Calculated properties

Within DFT (PBE), Mn3Pd [Pm-3m] (remark: not the ground state) is found to have a total magnetic moment per atom of 0.38 μB/atom. ZnCdO2 [P-4m2, #115] (-0.5% biaxial strain in the (100) plane) was studied in DFT (PBEsol), where its calculated band gap equals 0.00 eV. Within DFT (PBEsol), Ta2TiMgO8 [P2, #3] (remark: without LO-TO splitting) is found to have a top zone-centre optical mode of 838 cm^-1. Within DFT (PBEsol), GaSc3N4 [C2/c, #15] is found to have a cell volume per atom of 10.8 Å^3/atom. Within PBE0@PBE, MoSSe [P3m1, #156] is found to have a calculated band gap of 1.56 eV. In the lab, MoSSe (P3m1) shows a band gap of 1.96 eV (film, 1 layer, 13 K, scanning tunnelling spectroscopy). CrTiO2 [P-3m1, #164] was studied in DFT (PBEsol) (remark: doubtful: it includes the strain energy of another functional's geometry), where its enthalpy of formation equals -1.72 eV/atom. Hf2BaSrO6 [P4/mmm, #123] was studied in PBE0@PBE, where its calculated minimum vertical band gap equals 6.384 eV. hcp Pd [P63/mmc] was studied in PET-MAD-S 1.6 (machine-learned potential), where its cell volume per atom equals 15.0 Å^3/atom. Experimentally, Pd (Fm-3m) has a volume of 14.75 Å³/atom (diffraction). LiNa5F6 [C2/m, #12] (-0.5% uniaxial strain along [100]) was studied in DFT (PBE), where its lattice parameter a equals 16.83 Å, its lattice parameter b equals 3.258 Å, its unit cell dimension c equals 5.646 Å, its volumetric mass density equals 2.681 g/cm3, its ⟨dNN⟩ equals 2.258 Å and its smallest first-neighbour distance of fluorine equals 2.186 Å. Within PET-OMat-S (machine-learned potential), V2Sc2GeSi [P4mm, #99] (+1% uniaxial strain along [100]) is found to have an energy relative to the unstrained structure of -0.052 meV atom⁻¹ and an applied uniaxial stress (σ > 0 for tension) of -0.112 GPa. Within DFT (PBE), CuGaW2O8 [P2] (+1% biaxial strain in the (010) plane) is found to have an energy relative to the unstrained structure of 1.569 meV atom⁻¹ and a mean in-plane normal stress in the tension-positive convention of 2.498 GPa. Within DFT (PBEsol), Zn4SSe3 [R3m, #160] is found to have a cell volume per atom of 21.6 Å^3/atom. Within r2SCAN meta-GGA, Al2GaPAs2 [P3m1, #156] is found to have a cell volume per atom of 22.0 Å^3/atom. Within DFT (PBE), PdCs2Cl4 [P4/mmm, #123] is found to have an enthalpy of formation of -1.46 eV/atom. Within GLLB-SC, zinc blende ZnS [F-43m, #216] (+0.8% biaxial strain in the (001) plane) is found to have an average electron effective mass of 0.20 m_e. Measurements on unstrained ZnS (zincblende, F-43m) find an electron mass of 0.34 m_e (average mass at zone centre). Within PET-OMat-S+D3(BJ) (machine-learned potential), Ti3HfO8 [C2/m, #12] (+1.5% uniaxial strain along [001]) is found to have a cell volume per atom of 11.0 Å^3/atom. Within DFT (PBEsol), GaIn3P4 [P-43m, #215] (-1% uniaxial strain along [111]) is found to have an energy relative to the unstrained structure of 0.903 meV atom⁻¹ and an applied uniaxial stress (σ > 0 for tension) of -1.166 GPa. Within DFT (PBEsol), WMoAl10 [P312] (+3.38% shear strain between [11-20] and [1-100]) is found to have a ⟨dNN⟩ of 2.733 Å, a smallest first-neighbour distance of aluminum of 2.725 Å and a longest center-to-vertex distance in the Al coordination polyhedron of 2.913 Å. Within r2SCAN meta-GGA, LaB6 [Pm-3m, #221] (+1.5% uniaxial strain along [001]) is found to have a cell volume per atom of 10.4 Å^3/atom. Measurements on unstrained LaB6 (Pm-3m) find a volume of 10.26 Å³/atom (diffraction). Within r2SCAN meta-GGA, bcc Fe [Im-3m] is found to have a cell volume per atom of 11.8 Å^3/atom. Measurements on it find a volume of 11.70 Å³/atom (8 K, diffraction). Zn2SeTe [R3m, #160] was studied in HSE06@PBE, where its calculated minimum vertical band gap equals 1.413 eV. Experimentally, ZnSe0.5Te0.5 (alloy, F-43m) has a band gap of 2.3 eV. Within r2SCAN meta-GGA, TiVGe2 [P-6m2, #187] is found to have a calculated band gap of 0.00 eV. Within GFN1-xTB (tight binding), Pb3SnSe4 [Cmmm, #65] (+0.75% biaxial strain in the (001) plane) is found to have an energy relative to the unstrained structure of 1.494 meV atom⁻¹ and a mean in-plane normal stress in the tension-positive convention of 1.265 GPa. Within EAM (force field), Co8Ta3Ti [P-4m2, #115] (-3% biaxial strain in the (001) plane) is found to have a cell volume per atom of 12.7 Å^3/atom. Within r2SCAN meta-GGA, Rh3NdC [Pm-3m, #221] (+0.75% biaxial strain in the (001) plane) is found to have a cell volume per atom of 15.0 Å^3/atom. Al4As3Sb [Cm, #8] was studied in DFT (PBEsol), where its mh* (harmonic average over directions) equals 0.224 m_e, its shear modulus (VRH average) equals 36.06 GPa, its modulus of elasticity (Hill average) equals 91.61 GPa, its VRH Poisson's ratio equals 0.270 and its empirically estimated Vickers hardness equals 5.446 GPa. Within DFT (PBEsol), Al2Ga3InN6 [R3, #146] (+3% biaxial strain in the (0001) plane) is found to have a cell volume per atom of 12.1 Å^3/atom. Mg6SeTe5 [P3m1, #156] was studied in DFT-LDA, where its mh* (harmonic average over directions) equals 0.414 m_e. Within PET-OMAD-S (machine-learned potential), SnCdSeTe [R3m] is found to have a cell volume per atom of 26.5 Å^3/atom. Within DFT (PBE), AlLaSc2O6 [R3, #146] is found to have a Debye temperature from elastic constants of 529.4 K. CoAuSn8 [C222] was studied in DFT (PBE), where its electronic density of states near the Fermi level (within about 0.2 eV) equals 0.413 states/eV per atom, its shear modulus (VRH average) equals 26.96 GPa and its modulus of elasticity (Hill average) equals 69.55 GPa. Within DFT (PBEsol), Zn2CdMgS4 [Amm2, #38] is found to have a cell volume per atom of 22.5 Å^3/atom.